In experiments on MnCoGe (hexagonal Ni2In-type, P63/mmc), the ordered moment is 2.4 μB (for Mn, NMR). Calculations on MnCoGe (space group #157) with PBEsol yield an electronic density of states near the Fermi level (within about 0.4 eV) of 0.675 states/eV per atom, a spin polarisation near the Fermi level of -29.11 % and a maximum spin magnetic moment on a single atom of 3.130 μ_B.
With rev-vdW-DF2, we obtain for Zn_Ga in La5Ru2Ga (space group #69) (1 out of 4) an electronic density of states near the Fermi level (within about 0.4 eV) of 0.880 states/eV per atom.
Calculations on La3Pd2Au3 (space group #63) with LDA yield an electronic density of states near the Fermi level (within about 0.4 eV) of 0.560 states/eV per atom.
With HSE12, we obtain for TaW3S7Te (space group #156) an electronic density of states near the Fermi level (within about 0.4 eV) of 0.161 states/eV per atom.
Calculations on Zn13Al2 (space group #166) with r²SCAN+D4 yield an electronic density of states near the Fermi level (within about 0.4 eV) of 0.279 states/eV per atom.
With vdW-DF, we obtain for Cu_Fe (site 3 of 3) in Mn3Fe5 (space group #166) (Cu doping level: 20%) an electronic density of states near the Fermi level (within about 0.4 eV) of 1.337 states/eV per atom, a spin polarisation near the Fermi level of 3.14 %, a net spin magnetization integrated over the cell of 4.865 μ_B and a maximum spin magnetic moment on a single atom of 1.675 μ_B.
Calculations on TiNb3Mo4 (space group Pmmm) with r²SCAN yield an electronic density of states near the Fermi level (within about 0.4 eV) of 0.936 states/eV per atom.
Calculations on Cl_C in 211 MAX phase V2AlC (1 out of 8) with PBEsol yield an electronic density of states near the Fermi level (within about 0.4 eV) of 0.586 states/eV per atom.
Calculations on Re substituting for Pt in PtCu3 (space group Pm-3m) (1 in 8) with HSE06 yield an electronic density of states near the Fermi level (within about 0.4 eV) of 0.351 states/eV per atom.
With r²SCAN+SOC, we obtain for Y6ZnSe5 (space group #12) an electronic density of states near the Fermi level (within about 0.4 eV) of 0.341 states/eV per atom.
Calculations on In_Ga in Ba3Ga2Al3 (space group #194) (1 out of 8) with HSE06 yield an electronic density of states near the Fermi level (within about 0.4 eV) of 0.341 states/eV per atom.
Calculations on Bi_Mg (11-fold site) in β′-Mg9Si5 (1 out of 18) with LAK yield an electronic density of states near the Fermi level (within about 0.4 eV) of 0.139 states/eV per atom.
Calculations on Mo_Nb in Sc2NbZn (space group #123) (1 out of 8) with r²SCAN-L (remark: doubtful: the average over energy may be far from the value at the Fermi level itself, and can even change the other way) yield an electronic density of states near the Fermi level (within about 0.4 eV) of 0.919 states/eV per atom.
With r²SCAN, we obtain for neutral Sn_i in Zr6PdSn2 (space group #157) (supercell size: 27 atoms) an electronic density of states near the Fermi level (within about 0.4 eV) of 0.755 states/eV per atom.
Calculations on Y8As3Te4Se (space group R-3m) with r²SCAN+SOC yield an electronic density of states near the Fermi level (within about 0.4 eV) of 0.380 states/eV per atom.
Calculations on Si_Ga in MnGaGe (space group #129) (1 out of 8) with r²SCAN yield an electronic density of states near the Fermi level (within about 0.4 eV) of 0.455 states/eV per atom, a spin polarisation near the Fermi level of -19.80 %, a net spin magnetization integrated over the cell of 24.51 μ_B and a maximum spin magnetic moment on a single atom of 3.339 μ_B.